First-principles data

1. MgFeO2 (Pmmm): DFT (PBE) a-axis lattice constant 2.971 angstrom, lattice parameter b 3.095 angstrom, lattice parameter c 4.285 angstrom, calculated density 4.725 g/cm³, mean nearest-neighbour (NN) spacing 2.142 angstrom, shortest O–neighbor distance in the first coordination shell 2.142 angstrom
2. Co5Cu3 (P-6m2), +2.4% equibiaxial strain in (0001), other strain components zero: EAM (force field) strain energy 14.21 meV atom⁻¹, average in-plane stress (tensile positive) 7.704 GPa
3. TiZrC2 (P4/mmm): DFT-LDA volume per atom 11.2 Å3/atom
4. CuCdSn2O6 (R3): AM05 electronic density of states near the Fermi level (within about 0.2 eV) 0.363 states/eV per atom, DOS spin polarization near EF -97.19 %, largest on-site spin moment 0.576 Bohr magnetons
5. Sc2In2Al3N7 (R3m): DFT (PBEsol) heat of formation -1.04 eV/atom
6. Pt3Ni3Sn2 (P-4m2): vdW-DF-C09 volume per atom 14.6 Å3/atom
7. ZrPtGe (F-43m), external pressure of 2 GPa: PET-MAD-S 1.6 (machine-learned potential) volume per atom 19.3 Å3/atom; vs expt.: ZrPtGe (Pnma) at ambient pressure: volume 16.91 Å³/atom (295 K, diffraction)
8. YScSi2O7 (C2): r2SCAN meta-GGA (remark: doubtful) hole effective mass (harmonic mean over directions) 2.322 m₀
9. In3Ga2Al2P7 (R3m): DFT (PBE) electron effective mass 0.13 m₀
10. Al2BN3 (P63mc), at 4 GPa: DFT-LDA calculated bandgap 4.40 eV
11. MgCdZnO3 (Cm), biaxial ε∥ = +1%, (001) plane: DFT-LDA (remark: doubtful) hole effective mass (harmonic mean over directions) 0.535 m₀
12. W2CuNiAl8 (P4/mmm): DFT (PBEsol) calculated density 5.641 g/cm³, mean nearest-neighbour (NN) spacing 2.550 angstrom, a-axis lattice constant 6.142 angstrom, lattice parameter c 5.506 angstrom, mean W-site bond distance (CN = 10) 2.608 angstrom
13. TiSiC2 (P3m1), at the lattice parameters of HfSiC2: r²SCAN0 calculated lowest direct bandgap 3.144 eV
14. TiCoNiSi6 (P3m1): DFT (PBE) (remark: doubtful: the average over energy may be far from the value at the Fermi level itself, and can even change the other way) electronic density of states near the Fermi level (within about 0.2 eV) 0.251 states/eV per atom
15. K3TaNb2O9 (Amm2): PBE0@PBE calculated bandgap 4.56 eV
16. Sn3PtSe8 (P-3m1), biaxial ε∥ = +2%, (0001) plane: rev-vdW-DF2 volume per atom 24.9 Å3/atom